First-principles data

At the DFT-PBEsol level, LiMgInSn (space group P4mm, #99) shows a volume of 21.4 Å³/atom.
At the DFT-HSE06 level, Ba3Cd2As4 (space group C2/m, #12) shows a calculated band gap of 0.00 eV.
At the DFT-r2SCAN level, KOsInH6 (space group F-43m) shows an energy of formation of -0.02 eV/atom.
At the r2SCAN+rVV10 level, niobium dioxide bromide (NbO2Br) (space group Pnma, #62) shows a hole mass in the heaviest direction of 5.35 mₑ, a holes' distance to the next band at their edge of 0.12 eV, an electrons' least distance to the next band, among the states near their edge of 0.00 eV, a holes' least distance to the next band, among the states near their edge of 0.00 eV, an electron mass in the lightest direction within the layers of 0.42 mₑ and a ratio of the heaviest to the lightest electron mass within the layers of 1.6.
At the DFT-PBEsol level, CaGaSi (space group P-6m2) (wavelength: 555, thickness: 10) shows a least plasma energy over polarisations of 3.49 eV, a ratio of the second-greatest to the greatest of the three principal plasma energies of 1, a reflectance at 555 nm of 49 %, a plasmonic quality −ε1/ε2 at 555 nm of 0.00, a lightness L* of 75 and a redness a* of -6.
At the DFT-r2SCAN level, LiCa2ScC4 (space group Immm, #71) shows an energy of formation of -0.18 eV/atom.
At the PBEsol with the coupling to phonons level, Nb2TcB2 (space group P4/mbm, #127) shows a Sommerfeld coefficient γ of 7.80 mJ/(mol K²).
According to DFT-HSE06, PbTe (space group R-3m) has a calculated band gap of 0.87 eV. Experimentally, PbTe (phase not stated) has a band gap of 0.3 eV (300 K, direct, at L point).
At the r2SCAN+D4 level, ScO(OH)·H2O (space group P21) shows an energy of formation of -2.07 eV/atom. Measurements on Sc(OH)3 (Im-3) find a formation enthalpy of -1363.6 kJ/mol, or -2.019 eV/atom (298 K).
According to DFT-r2SCAN, CsCd2As2 (space group I4/mmm, #139) has a root-mean-square Fermi velocity of 4.08 10⁵ m/s and a ratio of the middle to the lowest plasma frequency of 1.7.
At the DFT-r2SCAN level, RbTiF5 (space group Pmmn) shows a density of 3.56 g/cm³ and a cohesive energy of 4.96 eV/atom.
At the DFT-r2SCAN level, SrCdSbBr (space group P-3m1) shows a mean electron mass of 0.15 m_e.
At the DFT-r2SCAN level, lithium gallate (LiGaO2) (space group Pmc2_1, #26) shows a mean electron mass of 0.39 m_e.
At the r2SCAN+rVV10 level, RbAuI3 (space group C2/m) shows a volume of 39.7 Å³/atom. In experiments on RbAuI3 (C2/m), the volume is 40.85 Å³/atom (295 K, diffraction).
According to r2SCAN, of the electrons alone, at long wavelengths, BaHf(BO3)2 (space group R-3) has a birefringence of 0.136 and a refractive index of 1.794.
According to r2SCAN, for the best-conducting or the mean polarisation, NaCu2S2 (space group Pnnm, #58) has an energy of the lowest plasmon for the best-conducting or the mean polarisation of 2.04 eV.
According to DFT-PBE, LiMnB4 (space group P6/mmm, #191) has a density of 3.49 g/cm³, an energy above competing phases of 110 meV/atom, a cohesive energy of 5.30 eV/atom and a states at Fermi level of 0.21 per eV per atom.
At the rev-vdW-DF2 level, Ti2WMoS10 (space group Pmn21) shows a calculated least direct gap of 0.18 eV.
According to DFT-r2SCAN, BaAlSn (space group P-6m2) has a share of sunlight that a flat surface absorbs of 58 %, a plasmonic quality −ε1/ε2 at 555 nm of 0.00, a reflectance at 555 nm of 44 %, a transmittance of daylight through a film 10 nm thick of 29 %, a contrast of the reflectance between polarisations at 555 nm of 27 points and a ratio of the second-greatest to the greatest of the three principal plasma energies of 1.
At the DFT-r2SCAN level, RbNa2B3O6 (space group C2/c, #15) shows a calculated least direct gap of 4.51 eV.
At the r2SCAN+rVV10 level, LuY3C4Cl4 (space group Cm, #8) shows an energy of formation of -1.52 eV/atom.
At the DFT-r2SCAN level, cadmium tetraphosphide (CdP4) (space group P2_1/c, #14) shows a mean mass of the heavier carrier of 0.55 mₑ.
According to r2SCAN+rVV10, thallium metaborate (TlBO2) (space group P2_1, #4) has a calculated band gap of 3.13 eV.
According to DFT-r2SCAN, YCuS2 (space group Pnma) has a share of the heat-carrying phonons' scattering that is by four-phonon collisions at 300 K by the Boltzmann equation in r2SCAN of 21 %.